the CrW5 (110) surface in C2/m (8.9 Å film) was studied in LDA (remark: doubtful: it includes the strain energy of another functional's geometry), where its E_surf equals 4.09 J/m2.

the Co2Ge2Sm (101) surface in I4/mmm (11.0 Å film) was studied in PBEsol+DMFT, where its maximum long-time d-shell magnetic moment in the paramagnetic phase equals 0.361 Bohr magnetons, its largest instantaneous d-shell magnetic moment equals 1.432 Bohr magnetons and its QP mass enhancement equals 1.367.

A neutral V_Pt center (5-fold site) in LuPt2Si2 in P4/nmm (30-atom cell) was studied in GAM, where its electronic density of states near the Fermi level (within about 0.4 eV) equals 0.471 states/eV per atom.

the Ag2IrY3 (10-10) surface in P-3m1 (12.8 Å film) was studied in r²SCAN, where its E_vac − E_F equals 3.30 eV.

An O_N center (next to 6 Ti) in AlN3Ti2V2 in P63/mmc (5.56% O) was studied in r2SCAN+D3(BJ)-ATM, where its electronic density of states near the Fermi level (within about 0.4 eV) equals 0.530 states/eV per atom.

Within LDA, A15 CoV3 is found to have an electronic density of states near the Fermi level (within about 0.4 eV) of 1.071 states/eV per atom.

Within PET-OMat-S (machine-learned potential), the Al3Mn (100) surface in P42/mnm (6.2 Å film) is found to have an E_surf of 1.62 J/m2.

the NbO4V (110) surface in C2/m (3.7 Å film) was studied in HSE06, where its electron affinity (EA) equals 3.70 eV.

CoNi2W in I4/mmm was studied in EAM (force field) (remark: without LO-TO splitting), where its maximum zone-center phonon frequency (no LO-TO splitting) equals 295 cm-1.

the Pb3SSe3Sn (010) surface in Cm (10.6 Å film) was studied in r²SCAN, where its ionisation energy equals 4.59 eV.

Within PBEsol, AlCaPt in Pnma is found to have an average volume per atom of 19.5 Å³/atom. As measured, it has a volume of 19.82 Å³/atom (293 K, diffraction).

Within PBEsol, a (010) film of Li2PbO3 (about 14 Å thick) is found to have a calculated band gap of 1.05 eV.